With r2SCAN meta-GGA, we obtain for Cu ([110] axis strained uniaxially by +2%) an electronic density of states near the Fermi level (within about 0.2 eV) of 0.287 states/eV per atom, a mean Fermi velocity ⟨v<sub>F</sub>⟩ of 11.38 10⁵ m/s, a direction-averaged ω<sub>p</sub> of 9.218 eV, a (ρλ)_avg over directions of 6.610 10⁻¹⁶ Ω m², a strain-induced change in total energy of 2.057 meV per atom and a stress along the uniaxial loading direction (positive for tension) of 2.708 GPa. As measured, unstrained Cu (Fm-3m) has a plasma energy of 8.8 eV (Drude fit to optical data).
With r2SCAN-L, we obtain for ThSiSe in I4/mmm (+3% shear strain between [110] and [001]) an electronic density of states near the Fermi level (within about 0.2 eV) of 0.131 states/eV per atom, a strain-induced change in total energy of 3.918 meV per atom and a tangential stress of 1.763 GPa.
With HSE06 hybrid DFT, we obtain for SrZn<sub>4</sub>Si<sub>3</sub> in P4/mmm (constrained to the CaZn<sub>4</sub>Si<sub>3</sub> lattice) an electronic density of states near the Fermi level (within about 0.2 eV) of 0.131 states/eV per atom.
Calculations on ordered InSb<sub>0.25</sub>As<sub>0.75</sub> in Pm-3m with SCAN+rVV10 yield an electronic density of states near the Fermi level (within about 0.2 eV) of 0.560 states/eV per atom.
Calculations on V<sub>2</sub>CAl in R-3m with r2SCAN meta-GGA yield an electronic density of states near the Fermi level (within about 0.2 eV) of 0.870 states/eV per atom, a mean Fermi velocity ⟨v<sub>F</sub>⟩ of 2.468 10⁵ m/s, a direction-averaged ω<sub>p</sub> of 3.953 eV, an in-plane Drude plasma frequency of 4.016 eV, a Drude plasma energy ħω_p along the c axis of 3.822 eV and a (ρλ)_avg over directions of 9.460 10⁻¹⁶ Ω m².
Calculations on Ti<sub>4</sub>Ru in I4/m (constrained to the Zr<sub>4</sub>Ru lattice) with DFT-LDA yield an electronic density of states near the Fermi level (within about 0.2 eV) of 1.799 states/eV per atom.
With r2SCAN+SOC, we obtain for Ba<sub>2</sub>MnZn<sub>2</sub>Sb<sub>2</sub>O<sub>2</sub> in I4/mmm an electronic density of states near the Fermi level (within about 0.2 eV) of 0.051 states/eV per atom, a highest spin magnetic moment among all atomic sites of 4.420 μB and a maximum absolute m<sub>orb</sub> over all atomic sites of 0.002 μB.
Calculations on Ag<sub>4</sub>SnSb in P4mm with vdW-DF yield an electronic density of states near the Fermi level (within about 0.2 eV) of 0.344 states/eV per atom.
Calculations on hcp Au in P63/mmc (-0.5% uniaxial strain along [11-20]) with HSE06 hybrid DFT yield an electronic density of states near the Fermi level (within about 0.2 eV) of 0.263 states/eV per atom and a mean Fermi velocity ⟨v<sub>F</sub>⟩ of 14.27 10⁵ m/s.
Calculations on CaRu<sub>2</sub>Ga<sub>3</sub> in P6/mmm with DFT (PBEsol) yield an electronic density of states near the Fermi level (within about 0.2 eV) of 0.871 states/eV per atom, a modulus of rigidity (Hill average) of 48.99 GPa, a Young's modulus (Voigt–Reuss–Hill average) of 129.4 GPa, an elastic stiffness c11 of 153.1 GPa, an elastic stiffness c12 of 68.37 GPa and an elastic stiffness c13 of 116.0 GPa.
With vdW-DF-cx, we obtain for 1T-NbTe<sub>2</sub> ([1-100] axis strained uniaxially by -1.5%) an electronic density of states near the Fermi level (within about 0.2 eV) of 0.683 states/eV per atom, a mean Fermi velocity ⟨v<sub>F</sub>⟩ of 4.420 10⁵ m/s, a strain-induced change in total energy of 1.736 meV per atom and a stress along the uniaxial loading direction (positive for tension) of -1.468 GPa.
With r2SCAN meta-GGA, we obtain for Au<sub>4</sub>SnSb in C2/m an electronic density of states near the Fermi level (within about 0.2 eV) of 0.398 states/eV per atom, a direction-averaged ω<sub>p</sub> of 7.723 eV and a (ρλ)_avg over directions of 9.696 10⁻¹⁶ Ω m².
With HSE06+D3(BJ), we obtain for Hf3SSe3Te2 in P3m1 an electronic density of states near the Fermi level (within about 0.2 eV) of 0.129 states/eV per atom.
Calculations on TiTaSi3C5 in P3m1 with HSE06 hybrid DFT yield an electronic density of states near the Fermi level (within about 0.2 eV) of 0.269 states/eV per atom.
Calculations on ordered Mn<sub>3</sub>In<sub>0.5</sub>Ga<sub>0.5</sub>C in Fm-3m ([001] axis strained uniaxially by +2%) with r2SCAN meta-GGA yield an electronic density of states near the Fermi level (within about 0.2 eV) of 0.436 states/eV per atom, a spin polarization near the Fermi level of -43.10 %, a highest spin magnetic moment among all atomic sites of 3.288 μB, a strain-induced change in total energy of 3.657 meV per atom and a stress along the uniaxial loading direction (positive for tension) of 4.495 GPa.
Calculations on TiPt<sub>2</sub>S<sub>2</sub>Se<sub>4</sub> in P3m1 (-1.5% equibiaxial strain in (0001)) with rVV10 yield an electronic density of states near the Fermi level (within about 0.2 eV) of 0.261 states/eV per atom, a strain-induced change in total energy of 4.479 meV per atom and a ⟨σ<sub>∥</sub>⟩ (tension positive) of -2.247 GPa.
With HSE06 hybrid DFT, we obtain for ordered HfPtZn<sub>0.5</sub>Hg<sub>0.5</sub> in C2/m (+0.8% equibiaxial strain in (001)) an electronic density of states near the Fermi level (within about 0.2 eV) of 0.243 states/eV per atom, a strain-induced change in total energy of 1.862 meV per atom and a ⟨σ<sub>∥</sub>⟩ (tension positive) of 2.030 GPa.
With DFT (PBEsol), we obtain for Zr<sub>2</sub>InC in R3m (constrained to the Nb<sub>2</sub>InC lattice) an electronic density of states near the Fermi level (within about 0.2 eV) of 0.371 states/eV per atom, a mean Fermi velocity ⟨v<sub>F</sub>⟩ of 4.301 10⁵ m/s, a direction-averaged ω<sub>p</sub> of 3.899 eV, an in-plane Drude plasma frequency of 4.612 eV, a Drude plasma energy ħω_p along the c axis of 1.756 eV and a (ρλ)_avg over directions of 19.02 10⁻¹⁶ Ω m².
Calculations on TaNiAl in Imma (constrained to the TaAgAl lattice) with rev-vdW-DF2 yield an electronic density of states near the Fermi level (within about 0.2 eV) of 1.199 states/eV per atom.
Calculations on IrO2 in P42/mnm (-3% uniaxial strain along [001]) with LAK yield an electronic density of states near the Fermi level (within about 0.2 eV) of 0.517 states/eV per atom, a strain-induced change in total energy of 15.55 meV per atom and a stress along the uniaxial loading direction (positive for tension) of -14.28 GPa.
Calculations on CoSi in R-3m with HSE12s yield an electronic density of states near the Fermi level (within about 0.2 eV) of 0.369 states/eV per atom and a mean Fermi velocity ⟨v<sub>F</sub>⟩ of 6.430 10⁵ m/s.
Calculations on RePt5 in Cmmm with vdW-DF yield an electronic density of states near the Fermi level (within about 0.2 eV) of 1.066 states/eV per atom.
Calculations on SiSTe in R-3m with r2SCAN+rVV10 yield an electronic density of states near the Fermi level (within about 0.2 eV) of 0.320 states/eV per atom.
With HSE06 hybrid DFT, we obtain for Si<sub>2</sub>Al in P4/mmm an electronic density of states near the Fermi level (within about 0.2 eV) of 0.351 states/eV per atom and a mean Fermi velocity ⟨v<sub>F</sub>⟩ of 9.953 10⁵ m/s.